Simulation summary

Calculations on Cs₂AuAs (Cmcm, orthorhombic) with SG4 yield an average volume per atom of 35.2 Å^3/atom.
With r²SCAN, we obtain for NaRhSe₂ (R-3m, rhombohedral) a cell length a of 3.779 angstrom, a c of 19.71 angstrom, a crystallographic density Dx of 5.800 g/cc and a mean nearest-neighbor separation of 2.635 angstrom.
With GGA-PBEsol, we obtain for Mg₂CdZn₂Se₅ (I-4m2, tetragonal) (+2.4% uniaxial strain along [100]) a me* of 0.12 m_e.
Calculations on InTaP2O8 (C2/m) with HSE yield a strong-absorption onset (α = 10 μm⁻¹) of 5.525 eV, a reflectance at 589 nm of 7.410 %, an optical constant n at 589 nm of 1.748, an extinction coefficient k at 589 nm of 0.000, an optical constant n at 193 nm of 2.087 and an extinction coefficient k at 193 nm of 1.365.
Calculations on CaCu2AsSb (P3m1) with optPBE-vdW yield a bulk modulus B0 of 56 GPa.
Calculations on SnSTe (Pm, monoclinic) (Pm order with 63% unlike pairs) with rev-vdW-DF2 yield a formation energy per atom of -0.27 eV/atom.
With GW (G0W0 from r2SCAN), we obtain for CO₂ (Cmce, orthorhombic) a computed VBM–CBM gap of 10.72 eV.
Calculations on MnFeGe₂ (P4/mmm, tetragonal) with WC (remark: doubtful: it includes the strain energy of another functional's geometry) yield a formation energy per atom of -0.03 eV/atom.
With rVV10, we obtain for C₁₀H₁₄FeN₄O₁₂ (P-1, triclinic) (at 8 GPa) (remark: doubtful: two programs disagree under rVV10) a computed VBM–CBM gap of 0.25 eV.
With PBEsol+SOC, we obtain for L10 FeNi (P4/mmm) a magnetic moment per atom of 1.60 μB per atom. In experiments on Fe0.5Ni0.5 (alloy, Fm-3m), the saturation moment per atom is 1.65 μB (magnetisation).
With r²SCAN, we obtain for Pd₂CoSn₄ (C2/m, monoclinic) (-1.5% biaxial strain in the (001) plane) a density of states N(E) averaged over approximately EF ± 0.2 eV of 0.445 states/eV per atom, a strain-induced change in total energy of 2.967 meV/atom and a mean biaxial stress (tension positive) of -1.437 GPa.
With SevenNet-0 (machine-learned potential), we obtain for SrPbF₆ (R-3, rhombohedral) a bulk modulus B0 of 25 GPa.
Calculations on MgZrPd (P-62m, hexagonal) with DFT-LDA yield a density of states N(E) averaged over approximately EF ± 0.2 eV of 0.816 states/eV per atom.
With GGA-PBEsol, we obtain for Ni₃Pt₄Cu (P4/mmm, tetragonal) a crystallographic density Dx of 16.35 g/cc, a mean nearest-neighbor separation of 2.602 angstrom, a cell length a of 2.695 angstrom, a c of 14.27 angstrom and a ⟨dNN⟩ (Ni site, 12-fold coordination) of 2.631 angstrom.
With HSE12s+SOC, we obtain for Cu₃Ag₆In₂ (C2/m, monoclinic) (on the lattice of Au3Ag6In2) a density of states N(E) averaged over approximately EF ± 0.4 eV of 0.246 states/eV per atom.
Calculations on Zn6STe5 (P3m1) with rSCAN yield a computed lowest direct bandgap of 0.953 eV.
With r²SCAN, we obtain for NbVIr₁₀ (C2/m, monoclinic) (on the lattice of ZrNbIr10) a density of states N(E) averaged over approximately EF ± 0.4 eV of 0.713 states/eV per atom, a G_VRH of 188.7 GPa, an E_VRH of 463.8 GPa, a VRH Poisson's ratio of 0.229, a longitudinal acoustic velocity (polycrystalline average) of 5.288 km/s and a transverse elastic wave velocity in the polycrystal of 3.134 km/s.
Calculations on LiCrS₂ (C2/m, monoclinic) (at 3 GPa) with PET-OMat-S (machine-learned potential) yield an average volume per atom of 15.1 Å^3/atom. In the lab, LiCrS2 (P-3m1) at ambient pressure shows a volume of 15.57 Å³/atom (diffraction).
With mBEEF, we obtain for Sr₂YInTe₄ (P2/m, monoclinic) a formation energy per atom of -1.46 eV/atom.
With HSE, we obtain for VRu₃ (P6₃/mmc, hexagonal) (+1.8% shear strain between [0001] and [11-20]) a computed VBM–CBM gap of 0.00 eV.
With r²SCAN, we obtain for Pb₂ZrO₂Se₂ (I4/mmm, tetragonal) an average volume per atom of 20.5 Å^3/atom.
With GGA-PBEsol, we obtain for Hg₅Se₄Te (Immm, orthorhombic) an average volume per atom of 23.8 Å^3/atom.
With GGA-PBEsol, we obtain for CsRbIn2Br4 (C2) (C2 order with 100% unlike pairs) an average volume per atom of 39.0 Å^3/atom.
Calculations on UAs (Fm-3m, cubic) with GGA-PBEsol yield a bulk modulus B0 of 99 GPa. Experiment gives it a bulk modulus of 98 GPa (high-pressure X-ray diffraction).